Computed values

r2SCAN+D4 gives γ-MgH2 (space group Pbcn) (uniaxial strain ∥ [010]: -1.6%) a volume of 9.6 Å³/atom. Experimentally, unstrained MgH2 (P42/mnm) has a volume of 10.27 Å³/atom (diffraction). MACE-MPA-0+D3(BJ) (machine-learned potential) predicts that C7H8N4S (space group P2_1) has a volume of 10.6 Å³/atom. In the lab, it shows a volume of 10.49 Å³/atom (296 K, diffraction).